Crystal; Space group; System; Functional; Remark; Static dielectric constant ε0; measured
Zn3CdS3Se; P3m1; -; PBEsol; doubtful; 10; -
Mo2Se3Te; P3m1; -0.8% biaxial strain in the (0001) plane; PBE+D3(BJ); doubtful; 16; -
Pb2ZrTiO6; P4mm; -; PBEsol; -; 131; PbZr0.5Ti0.5O3 (tetragonal perovskite, mainly c-axis oriented, slight rhombohedral content, P4mm): static permittivity = 250 (film, along c, 300 K, LCR meter)
potassium indium sulfide KInS2; R-3m; ε_biax = +1.5% in the (0001) plane, all other strains zero; PBEsol; -; 14; -